Calculated properties

1. Fe2CoGe (P4/mmm), -0.5% (100) biaxial strain: HSE06 calculated band gap 0.00 eV
2. LuNiAs (P63/mmc): PBEsol+DMFT largest lasting moment of a d shell in the paramagnet 0.017 μB, largest instantaneous moment of a d shell 0.959 μB, mass enhancement of the quasiparticles 1.063
3. TiRuAl4 (Amm2): PBEsol volume 14.8 Å³/atom
4. NaRb2N (C2): PBEsol volume 29.2 Å³/atom
5. Ga2BiSbS4 (P2): LDA (remark: doubtful: the cell and its end members may not have kept one structure) energy of mixing from GaBiS2 and GaSbS2 in the P2/c structure -0.393 meV/atom
6. SrCuAgGeS3Se (P1), at 4 GPa: PBEsol (remark: without LO-TO splitting) top optical phonon 404 cm-1
7. ScV3Ru4 (P4/mmm): HSE06 calculated band gap 0.00 eV
8. Cs2PuBr5Cl (Cm): PET-OMat-S (machine-learned potential) energy of formation -1.86 eV/atom
9. N (P63/mmc), +4.5% uniaxial strain along [11-20], other dimensions held: BEEF-vdW calculated band gap 6.95 eV; vs measured: N2 (Pa-3): optical gap 8.5 eV (film, 6 K, VUV absorption)
10. CoNiGe4 (R-3m): r2SCAN density of states within about 0.2 eV of the Fermi level 0.282 states/eV per atom
11. La3SnO (Pm-3m), +0.8% biaxial strain in the (001) plane: PBEsol volume 25.1 Å³/atom
12. TiZrC2 (R-3m): r2SCAN (remark: without LO-TO splitting) top optical phonon 696 cm-1